DFT results

Nb₆InPb (space group Pm3̄) | PET-OMAD-S (machine-learned potential) | mean atomic volume 18.5 Å3/atom
Li2BiSbO6 (space group R3), +0.8% biaxial strain in the (0001) plane | PET-OMAD-S (machine-learned potential) | mean atomic volume 12.1 Å3/atom
SiC (space group P6₃mc) | GFN1-xTB (tight binding) | mean atomic volume 11.3 Å3/atom [measured: SiC (R3m): volume 10.33 Å³/atom (diffraction)]
TiTaNb₂Co₄ (space group Amm2), -1.6% uniaxial strain along [001] | GGA-PBEsol | mean atomic volume 13.3 Å3/atom
TaMoCN (space group P6̄) | GGA-PBEsol | mean atomic volume 11.1 Å3/atom
wurtzite MgSe | GGA-PBEsol | mean atomic volume 26.1 Å3/atom
CrBr₂ (space group P3̄m1), at 3 GPa | rVV10 | mean atomic volume 23.6 Å3/atom
GaAl₂BN₄ (space group Pmm2) | PBE+D3(BJ) | mean atomic volume 11.7 Å3/atom
WS₂ (space group Fd3̄m) | GGA-PBE | mean atomic volume 17.8 Å3/atom [measured: WS2 (R3m): volume 17.74 Å³/atom (diffraction)]
SrFeNSe₂ (space group P4/mmm) | GGA-PBE | mean atomic volume 19.2 Å3/atom
CoPd5Bi2 (space group Pmma) | GGA-PBE | mean atomic volume 17.4 Å3/atom
Fe9Ni3O16 (space group Pmm2) | PBE+U | mean atomic volume 11.1 Å3/atom
TiSiN2O (space group Cc), at 4 GPa | r²SCAN | mean atomic volume 13.4 Å3/atom
Hf₄WSi₅ (space group R3̄m) | GGA-PBEsol | mean atomic volume 17.9 Å3/atom
PtNiGeSi (space group Pmn2₁) | GGA-PBE | mean atomic volume 14.7 Å3/atom
CuBiAsCl (space group P3m1) | PET-MAD-S 1.6+D3(BJ) (machine-learned potential) | mean atomic volume 26.8 Å3/atom
ordered Ga₀.₈Al₀.₂P (space group I4̄) | PET-MAD-S 1.6 (machine-learned potential) | mean atomic volume 20.3 Å3/atom
ZrMoN₂ (space group P6̄) | SevenNet-l3i5 (machine-learned potential) | mean atomic volume 11.9 Å3/atom
CuCo₂AlO₄ (space group C2/m) | PET-OMAD-S (machine-learned potential) | mean atomic volume 9.8 Å3/atom
Cd₄CBr₄ (space group I4/mmm) | GGA-PBE | mean atomic volume 22.5 Å3/atom
In₃Ga₄P₂As₅ (space group R3m) | PET-OMAD-S (machine-learned potential) | mean atomic volume 24.3 Å3/atom
Ti2Co2GeSi (space group P-6), +1.5% uniaxial strain along [0001] | r²SCAN | mean atomic volume 13.2 Å3/atom
ordered AlP₀.₂₅As₀.₅Sb₀.₂₅ (space group R3m), +0.5% uniaxial strain along [0001] | MACE-MPA-0 (machine-learned potential) | mean atomic volume 24.0 Å3/atom
Zn₃Pt₃Si₂ (space group Pmmm) | DFT-LDA | mean atomic volume 13.5 Å3/atom